* rock-salt RbF in Fm-3m, +2% uniaxial strain along [001]: vdW-DF-C09 volume per atom 22.1 A^3/atom [experiment: unstrained RbF (Fm-3m): volume 22.43 Å³/atom (diffraction)]
* orthorhombic Ge$_2$Sc$_7$Te$_2$ in Imm2, no. 44: GGA-PBEsol formation enthalpy -0.87 eV atom⁻¹
* triclinic CH$_3$N$_3$O$_2$Se in P-1, no. 2, at 8 GPa: r2SCAN+D3(BJ) lattice parameter a 5.313 Å, unit cell dimension b 5.601 Å, cell parameter along the c axis 6.973 Å, density ρ 3.033 g/cc, nearest-neighbor distance averaged over all atoms 1.261 Å, shortest N–X distance (X in the first shell) 1.125 Å
* cubic perovskite O$_3$SrTa in Pm-3m, no. 221, +3% biaxial strain in the (110) plane: r²SCAN volume per atom 13.5 A^3/atom
* Zr4Cu3Ni5Sn4 in P-43m, on the lattice of Zr4Ni5Ag3Sn4: DFT-LDA electronic density of states near the Fermi level (within about 0.4 eV) 0.395 states/eV per atom
* rhombohedral Ag$_3$Ca$_4$Rh in R-3m, no. 166: mBEEF computed E$_{gap}$ 0.00 eV
* tetragonal Fe$_2$MnNi$_2$Pt in P4mm, no. 99: MACE-MPA-0 (machine-learned potential) volume per atom 12.7 A^3/atom
* hexagonal ScPO$_4$ (scandium phosphate) in P6$_2$22, no. 180, on the lattice of AlPO4: DD-RSH-CAM computed smallest direct gap 9.661 eV
* rhombohedral BiCl$_6$Li$_2$Rb in R-3, no. 148: r²SCAN elastic modulus C$_{33}$ 23.10 GPa, elastic modulus C$_{44}$ 5.25 GPa, Poisson's ratio from the Hill-averaged bulk and shear moduli 0.288, longitudinal wave speed c$_L$ in a polycrystal 3.007 km/s, aggregate shear-wave velocity V$_S$ 1.641 km/s, elastic Debye temperature θ$_D$ 175.4 K
* rhombohedral Hg$_3$Mg$_2$S$_7$Zn$_2$ in R3m, no. 160: BLYP electron band mass 0.12 m0
* EuAg2Si2 in I4/mmm, -1.6% biaxial strain in the (110) plane: GGA-PBEsol electronic density of states near the Fermi level (within about 0.2 eV) 1.329 states/eV per atom, spin polarization near the Fermi level 79.53 %, maximum spin magnetic moment on a single atom 6.452 μ_B, energy relative to the unstrained structure 5.147 meV per atom, average in-plane normal stress (+ tensile, − compressive) -2.825 GPa
* FePd7 in Fm-3m: GGA-PBEsol electronic density of states near the Fermi level (within about 0.2 eV) 1.328 states/eV per atom, spin polarization near the Fermi level -32.41 %, G$_H$ 69.70 GPa, VRH-averaged elastic modulus E 187.5 GPa, elastic modulus C$_{11}$ 256.4 GPa, elastic modulus C$_{12}$ 174.4 GPa
* rhombohedral bismuth in R-3m, no. 166, +1.5% uniaxial strain along [11-20]: r2SCAN+rVV10 (remark: doubtful: the k-mesh, or the interpolation on it, may be too coarse) electronic density of states near the Fermi level (within about 0.2 eV) 0.077 states/eV per atom
* orthorhombic CoCuSe$_4$Sn in Imma, no. 74, +3% biaxial strain in the (001) plane, other dimensions held: HSE nearest-neighbor distance averaged over all atoms 2.495 Å, shortest Se–X distance (X in the first shell) 2.438 Å, first-shell Se bond distance (max.) 2.708 Å
* orthorhombic B$_3$C$_2$Gd$_2$ in Cmmm, no. 65, +1.5% uniaxial strain along [001], other dimensions held: PBEsol+U net spin moment 2.06 μ_B/atom
* orthorhombic silver aluminate: r²SCAN formation enthalpy -2.15 eV atom⁻¹